formula; symmetry; experiment; theory; cell volume per atom [Å3/atom]
Ga4Hf; No. 129; -; DFT (PBE); 18
LaCu; Pm-3m; -; r2SCAN meta-GGA; 24
As2Ba; No. 7; volume = 28.99 Å³/atom (diffraction); r2SCAN meta-GGA; 30
CsNiO2; No. 12; -; r²SCAN+U; 22
MgO2; No. 205; -; r²SCANh; 9
Ba2Na2O5Sn; No. 115; -; r2SCAN meta-GGA; 16
CdCsI3; No. 22; -; HSE06 hybrid DFT; 53
NaHSO4·H2O; Cc; volume = 10.83 Å³/atom (diffraction); r²SCAN+rVV10; 10
Au4ClK2Rb3; No. 166; -; r2SCAN meta-GGA; 32
BrIMn; No. 31; -; r2SCAN meta-GGA; 30
KAgFeTe2; I-4m2; -; r2SCAN meta-GGA; 29
Nb2OsAl3; P63/mmc; -; r2SCAN meta-GGA; 16